DFT results

Crystal  Space group  Case  Method  Calculated minimum direct band gap [eV]  lab value
SrGaSiH  #156  (11-20) surface plane, 4.2 Å slab  HSE12  1.805  -
silver thallium sulfide AgTlS  #62  (010) surface plane, 8.7 Å slab  HSE06 hybrid DFT  2.032  -
Ba4AsBr5  Immm  -  HSE06 hybrid DFT  2.300  -
cesium sodium cadmium antimonide CsNaCd2Sb2  #164  (11-20) surface plane, 7.3 Å slab  HSE06 hybrid DFT  0.552  -
Ta2RuNiSi2  R3m  -  HISS  1.564  -
potassium iridium sulfide KIrS2  -  (11-20) thin film, around 11 Å in thickness, indices relative to the ordered structure's axes, outermost K exchanged for Cs  sX-LDA  1.157  -
SnPt3S4Se4  #8  2D sheet, layer count 2  HSE06+D3(BJ)  1.543  -
magnesium cadmium sulfide MgCd2S3  #164  (10-10) surface plane, 6.5 Å slab  HSE06 hybrid DFT  1.679  -
CsCu2Cl2I  P21/m  -  HSE12s  3.795  -
iridium fluoride IrF3  #167  (10-10) surface plane, 7.1 Å slab  HSE06 hybrid DFT  1.283  -
monoclinic AlNbO4  C2/m  (110) surface, 3.6 Å film  HSE06 hybrid DFT  5.643  -
sodium chromium oxide Na2CrO4  #121  (100) surface plane, 11.0 Å slab  WC  2.845  -
silver chloride AgCl  #160  -  HSE12  3.081  AgCl (phase not stated): smallest direct gap 5.46 eV (4.2 K, exciton peak plus binding energy, optical absorption)
Sn5STe4  #166  (11-20) surface plane, 4.4 Å slab  HSE06 hybrid DFT  1.389  -
Cd2SSe  #156  (11-20) surface plane, 6.3 Å slab  r2SCAN meta-GGA  2.277  -
RbLi2BiCl6  R-3  -  r2SCAN-L  4.089  -
Hg5SeTe4  #82  (100) surface plane, 20.3 Å slab  HSE06 hybrid DFT  0.927  -
cesium magnesium tin telluride Cs2MgSnTe4  #121  (100) surface plane, 9.0 Å slab  N12-SX  2.423  -
Hg5Se3Te2  Imm2  (010) surface, 11.1 Å film  r2SCAN meta-GGA  0.461  -
orthorhombic perovskite YInO3  -  (001) surface plane, 10.9 Å slab  HISS  4.096  -
cesium silver bismuth chloride Cs2AgBiCl6  #87  -  HSE06 hybrid DFT  3.994  -
Pb3Sn2SeTe4  Imm2  (100) surface, 4.5 Å film  HSE06 hybrid DFT  1.410  -
rubidium silver chloride RbAg2Cl3  -  (010) thin film, around 8 Å in thickness, indices relative to the ordered structure's axes, outermost Ag exchanged for Au  HISS  2.740  -
calcium tin oxide Ca2SnO4  #55  (100) surface plane, 14.3 Å slab  HSE12s  3.323  bulk Ca2SnO4 (Pbam): band gap 5.05 eV
BaAg2SnS2Se2  C2  (100) surface, 12.3 Å film  HSE06 hybrid DFT  1.702  -
MgGaAs  C2  -  HSE06 hybrid DFT  0.741  -
cadmium gallium bismuth sulfide CdGa4Bi4S  #160  (010) surface plane, 4.4 Å slab  HISS  1.910  -
alpha-CaF2  -  (311) surface plane, 11.4 Å slab  HISS  8.547  bulk CaF2 (fluorite, Fm-3m): smallest direct gap 11.7 eV (single crystal, Γ15-Γ1 interband transition, above exciton peak, reflection spectra)
Pt4S3Se5  #8  2D sheet, layer count 2  r2SCAN+D3(BJ)-ATM  1.112  -
zirconium oxide ZrO2  #12  (010) surface plane, 16.3 Å slab  vdW-DF3-opt1  3.757  bulk ZrO2 (monoclinic, P21/c): smallest direct gap 5.3 eV (electron energy loss spectroscopy)
tin platinum oxide SnPtO4  #65  (010) surface plane, 6.6 Å slab  HISS+SOC  2.141  -
sodium lithium silver iodide NaLi2AgI4  #121  (100) surface plane, 16.5 Å slab  HSE06 hybrid DFT  3.567  -